First-principles data

When V<sub>11</sub>Ta<sub>2</sub> [R-3m] is calculated with r2SCAN, the volume is 14.5 Å³ per atom.

When OsMn<sub>2</sub>TlO<sub>8</sub> [Cmmm] is calculated with HSE06, the maximum absolute local magnetic moment on Mn (atomic-sphere integration) is 3.11 μB, the maximum absolute local magnetic moment on Os (atomic-sphere integration) is 0.72 μB and the maximum absolute local magnetic moment on O (atomic-sphere integration) is 0.13 μB.

We ran r2SCAN shifted to the HSE06 gap on ScFrO<sub>2</sub> [Pna2<sub>1</sub>] and found that its index of refraction for a-polarized light (589 nm) is 1.87, its refractive index for 589 nm light polarised parallel to the b-axis is 1.86 and its index of refraction along c at a wavelength of 589 nm is 1.87.

We ran r2SCAN+rVV10 on ScPaTe4 [C2/m] and found that its Bader volume averaged over Sc sites is 12.0 Å^3, its Bader volume averaged over Pa sites is 21.9 Å^3 and its Bader volume averaged over Te sites is 43.0 Å^3.

When MnAgNaBr<sub>4</sub> [Imma] is calculated with r2SCAN+U+rVV10, the calculated E<sub>gap</sub> is 2.75 eV.

When CrZrSi [I4/mmm] is calculated with r2SCAN, the mean interband ε″ (800–2500 nm) is 31.

When OsCaF<sub>6</sub> [R-3] is calculated with r2SCAN, the calculated E<sub>gap</sub> is 0.73 eV.

When La<sub>6</sub>Si<sub>2</sub>PBr<sub>3</sub> [C2/m] is calculated with r2SCAN+rVV10, the Bader volume averaged over La sites is 25.0 Å^3, the Bader volume averaged over Si sites is 35.1 Å^3, the Bader volume averaged over P sites is 32.2 Å^3 and the Bader volume averaged over Br sites is 34.5 Å^3.

When ScPt2Ge [P63/mmc] is calculated with r2SCAN, the plasma frequency ω<sub>p</sub> is 4.42 eV, the rms electron group velocity at E<sub>F</sub> is 6.14 ×10⁵ m/s, the ρ<sub>0λ</sub> product is 16.7 ×10⁻¹⁶ Ω m², the lowest plasma frequency ω<sub>p</sub> is 2.28 eV, the maximum plasma energy ħω_p is 5.16 eV and the ρλ product along the best axis is 12.5 ×10⁻¹⁶ Ω m².

When Cs<sub>5</sub>HBr<sub>4</sub> [I4/mmm] is calculated with r2SCAN+rVV10, the formation enthalpy is -1.65 eV/atom.

We ran r2SCAN+rVV10 on InCaSb [I4/mmm] and found that its plasma frequency ω<sub>p</sub> is 3.59 eV, its rms electron group velocity at E<sub>F</sub> is 4.59 ×10⁵ m/s, its ρ<sub>0λ</sub> product is 19.2 ×10⁻¹⁶ Ω m², its lowest plasma frequency ω<sub>p</sub> is 2.96 eV, its maximum plasma energy ħω_p is 3.87 eV and its ρλ product along the best axis is 17.1 ×10⁻¹⁶ Ω m².

We ran r2SCAN on Sn<sub>3</sub>Pd<sub>4</sub>Sr<sub>4</sub> [C2/c] and found that its average Bader charge of Sr is 1.35 e, its average Bader charge of Pd is -1.03 e and its average Bader charge of Sn is -0.42 e.

When C4H16Cl6N2Ti [Pnnm] is calculated with r2SCAN+rVV10, the volume is 12.1 Å³ per atom. As measured, C4H16Cl6N2Ti (Pnnm) has a volume of 12.51 Å³/atom (diffraction).

When AuNi<sub>3</sub>Y<sub>4</sub> [Pmm2] is calculated with r2SCAN, the nearest-neighbour Ni–Ni distance is 2.58 Å, the minimum Ni–Au interatomic distance is 2.70 Å and the minimum Y–Ni interatomic distance is 2.77 Å.

When Tl<sub>4</sub>FrF<sub>5</sub> [C2/m] is calculated with HSE06, the calculated E<sub>gap</sub> is 4.03 eV.

We ran r2SCAN on GaRhMnTa [F-43m] and found that its average Bader charge of Ta is 1.20 e, its average Bader charge of Mn is -0.15 e, its average Bader charge of Rh is -1.24 e and its average Bader charge of Ga is 0.19 e.